When KMgBi (P4/nmm) is measured, the band gap is 0.02 eV (single crystal, 5.2 K, scanning tunnelling spectroscopy). DFT-LDA gives KMgBi [P4/nmm] a calculated smallest valence-to-conduction band gap at the same k-point of 0.543 eV.

r2SCAN meta-GGA predicts that monoclinic GeSn2N4 [Pm, no. 6] (under 2 GPa pressure) has a calculated smallest valence-to-conduction band gap at the same k-point of 0.949 eV.

rev-vdW-DF2 predicts that monoclinic Sn2Ge2SeSTe2 [Pm, no. 6] (+3% (001) biaxial strain, out-of-plane dimension fixed) has a calculated smallest valence-to-conduction band gap at the same k-point of 0.628 eV.

GW (G₀W₀@PBE) gives 2H-SiGe (under 2 GPa pressure) a calculated smallest valence-to-conduction band gap at the same k-point of 1.170 eV.

As measured, unstrained HgI2 (tetragonal, P42/nmc) has a band gap of 2.13 eV (300 K, direct). PBEsol0 gives α-HgI2 [P42/nmc, no. 137] (biaxial ε_∥ = +2.4%, (001) plane) a calculated smallest valence-to-conduction band gap at the same k-point of 2.459 eV.

HSE06 hybrid DFT gives RbOH [P21/m] a calculated smallest valence-to-conduction band gap at the same k-point of 5.059 eV.

DFT (PBEsol) predicts that orthorhombic Al2Ga2P3As [Amm2, no. 38] (+5.4% shear deformation between [001] and [010]) has a calculated smallest valence-to-conduction band gap at the same k-point of 1.097 eV.

DFT-LDA gives tetragonal SnGeC14 [P-4m2, no. 115] (biaxial ε_∥ = -1%, (001) plane) a calculated smallest valence-to-conduction band gap at the same k-point of 1.990 eV.

DFT (PBEsol) gives tetragonal AlBa2SbO6 [P4/mmm, no. 123] a calculated smallest valence-to-conduction band gap at the same k-point of 0.871 eV.

HSE06@PBE predicts that rhombohedral NbLiS3 [R-3, no. 148] (+1.5% uniaxial deformation along [1-100]) has a calculated smallest valence-to-conduction band gap at the same k-point of 2.150 eV.

HSE06 hybrid DFT predicts that In3AlP2As2 [Pm] has a calculated smallest valence-to-conduction band gap at the same k-point of 1.251 eV.

DFT-LDA predicts that Cd6STe5 [P-4m2] has a calculated smallest valence-to-conduction band gap at the same k-point of 0.414 eV.

TPSS predicts that trigonal B2AlP2As [P3m1, no. 156] has a calculated smallest valence-to-conduction band gap at the same k-point of 1.658 eV.

HSE06 hybrid DFT predicts that wolframite-type ScTaO4 [P2/c] (-4.5% biaxial strain in the (001) plane) has a calculated smallest valence-to-conduction band gap at the same k-point of 5.686 eV.

In experiments on GeO2 (rutile, P42/mnm), the band gap is 4.68 eV (10 K, optical absorption). HSE06@PBE gives tetragonal GeO2 [I4/m, no. 87] a calculated smallest valence-to-conduction band gap at the same k-point of 4.420 eV.

AM05+U predicts that trigonal V2Tl4O7 [P-3m1, no. 164] has a calculated smallest valence-to-conduction band gap at the same k-point of 2.876 eV.